## La2IrAuZn4 [Amm2]
r2SCAN results
unscreened Drude plasma frequency ħω_p: 3.52 eV
minimum principal-axis bare plasma energy ħω_p,min: 2.91 eV
energy of the lowest-lying plasmon: 12.75 eV
−ε_1/ε_2 at 633 nm: 0.09
absorptance averaged over the solar spectrum in the opaque limit: 41 %
light transmittance τ_v of a 10 nm layer: 24 %

## V5Mn4Ru [P4/mmm]
r2SCAN results
ε_1 at 633 nm: 4.1
optical dielectric constant (imaginary part, 633 nm): 22

## Cd4OF6 [P4_2/nmc]
r2SCAN results
elastic modulus c11: 146 GPa
elastic modulus c12: 91.2 GPa
elastic modulus c13: 81.9 GPa
elastic modulus c33: 154 GPa
elastic modulus c44: 32.0 GPa
elastic modulus c66: 36.9 GPa

## Ba5Y8Mn4O21 [I4/m]
r²SCAN+U shifted to the HSE06 gap results
ordinary refractive index at 589 nm: 2.05
n (E ∥ c, λ = 589 nm): 2.02

## TlHgF6 [P-1]
HSE06 results
computed energy gap: 1.96 eV

## CsRhF5 [Imma]
r2SCAN results
Cs 5p PDOS per atom integrated over occupied states: 6.0
cesium 5p band centre (filled states only, valence band top at zero): -5.56 eV
Rh 4d PDOS per atom integrated over occupied states: 6.6
rhodium 4d band centre (filled states only, valence band top at zero): -3.21 eV
F 2p PDOS per atom integrated over occupied states: 5.5
fluorine 2p band centre (filled states only, valence band top at zero): -3.52 eV

## CeFe2Si2 [I4/mmm]
r2SCAN results
imaginary part of the dielectric constant due to interband transitions at 3 eV: 11
imaginary part of the dielectric constant due to interband transitions at 5 eV: 9.0

## Mg3Cr4(PO4)6 [P-1]
HSE06 results
computed energy gap: 4.36 eV

## Ba8Ga7 [P2_13]
r2SCAN results
elastic modulus c11: 41.1 GPa
elastic modulus c12: 14.5 GPa
elastic modulus c44: 12.6 GPa

## Rb3Pu(AsO4)2 [C2/m]
r2SCAN results
absolute value of the spin moment μ_S at the Pu site (SOC included): 4.26 Bohr magnetons

## ordered Mg0.5Zn0.5Hf2 [P4/mmm]
r2SCAN results
bulk modulus B: 89 GPa

## Mn2RhSe4 [C2/m]
r2SCAN results
elastic modulus c46: -10.7 GPa

## NbNi3Si2 [C2/m]
r2SCAN results
interband ε_2 averaged over 800–2500 nm: 36

## Cs2Ca2NpO6 [C2/m]
r²SCAN+U results
cell volume per atom: 19.6 A^3/atom

## ZnNiMoO(PO4)2 [Pnma]
r²SCAN+U results
energy above the convex hull: 69 meV atom⁻¹
density: 4.20 g/cm^3

## CrHfTe4 [P2/m]
r²SCAN+rVV10 results
minimum chromium–tellurium bond distance d_min: 2.74 Å
minimum hafnium–tellurium bond distance d_min: 2.84 Å

## Nb3VSe8 [R-3m]
r²SCAN+rVV10 results
DOS at the Fermi level: 0.31 per eV per atom

## Y3Ag4Zn4 [Immm]
r2SCAN results
Y-4d N(E_F) per eV per Y atom: 1.24
Ag-4d N(E_F) per eV per Ag atom: 0.053
Zn-3d N(E_F) per eV per Zn atom: 0.010

## TiIr4Zn2Sn [P4/mmm]
r2SCAN results
reflectivity at 450 nm: 53 %
reflectivity at 550 nm: 54 %
reflectivity at 633 nm: 52 %
reflectivity at 650 nm: 51 %

## La2Rh3Ge5 [Ibam]
r2SCAN results
mean Bader basin volume V_Bader of La: 20.9 Å3
mean Bader basin volume V_Bader of Rh: 19.6 Å3
mean Bader basin volume V_Bader of Ge: 17.6 Å3

## CuMg14FeO16 [P4/mmm]
r²SCAN+U results
Cu 3d PDOS per atom integrated over occupied states: 9.5
centroid of the occupied Cu 3d PDOS (E_F = 0): -2.02 eV
Fe 3d PDOS per atom integrated over occupied states: 6.0
centroid of the occupied Fe 3d PDOS (E_F = 0): -5.15 eV
O 2p PDOS per atom integrated over occupied states: 5.5
centroid of the occupied O 2p PDOS (E_F = 0): -4.19 eV

## C16H11N3 [P-1]
r²SCAN+rVV10 results
cell volume per atom: 9.4 A^3/atom
experiment: volume = 9.89 Å³/atom (293 K, diffraction)

## dititanium trisulfide [P-31c]
r2SCAN results
Ti 3d PDOS per atom integrated over occupied states: 2.8
centroid of the occupied Ti 3d PDOS (E_F = 0): -3.18 eV
S 3p PDOS per atom integrated over occupied states: 4.6
centroid of the occupied S 3p PDOS (E_F = 0): -4.22 eV

## Zr4NiSi [I422]
r2SCAN results
size of the Ni NMR quadrupolar coupling C_Q: 10.0 MHz
highest Ni NQR frequency: 5.02 MHz
V_zz(Si): 3.68 ×10²¹ V/m²
EFG asymmetry (Si): 0.00

## PdCuSn2 [P-3m1]
r2SCAN results
size of the Cu NMR quadrupolar coupling C_Q: 25.8 MHz
highest Cu NQR frequency: 12.9 MHz
V_zz(Sn): 5.00 ×10²¹ V/m²
EFG asymmetry (Sn): 0.00

## Rb4AcPa3O12 [Im-3m]
r2SCAN results
V_zz(Rb): 2.59 ×10²¹ V/m²
EFG asymmetry (Rb): 0.00
size of the Rb NMR quadrupolar coupling C_Q: 8.35 MHz
highest Rb NQR frequency: 4.18 MHz
V_zz(Ac): 0.00 ×10²¹ V/m²

## FeCo2Pt6 [C2/m]
r2SCAN results
cell volume per atom: 14.2 A^3/atom

## V11Sb9O40 [P-1]
r²SCAN+U results
net magnetization: 0.00 Bohr magnetons per atom

## VMoCr2 [P4/mmm]
r2SCAN results
imaginary part of the dielectric constant due to interband transitions at 0.5 eV: 33
imaginary part of the dielectric constant due to interband transitions at 0.75 eV: 21
imaginary part of the dielectric constant due to interband transitions at 1 eV: 23
imaginary part of the dielectric constant due to interband transitions at 1.25 eV: 20
imaginary part of the dielectric constant due to interband transitions at 1.5 eV: 22
imaginary part of the dielectric constant due to interband transitions at 2 eV: 35

## Y6RuI10 [P-1]
r²SCAN+rVV10 results
electron DOS effective mass: 6.7 m_0
300 K effective density of conduction-band states N_C: 4.3e+20 per cm³
gap to the next-higher conduction band: 0.50 eV
effective mass of a hole (m*_h): 2.0 m_0
DOS effective mass m*_DOS (holes): 3.6 m_0
VB effective density of states at 300 K: 1.7e+20 per cm³

## NbCo3In2 [P4/mmm]
r2SCAN results
mean Bader basin volume V_Bader of Nb: 13.9 Å3
mean Bader basin volume V_Bader of Co: 14.2 Å3
mean Bader basin volume V_Bader of In: 17.1 Å3

## Ba4Mg [I4/mmm]
r2SCAN results
width of the energy range where the principal components of Re ε differ in sign: 0.00 eV
interband ε_2 averaged over 800–2500 nm: 27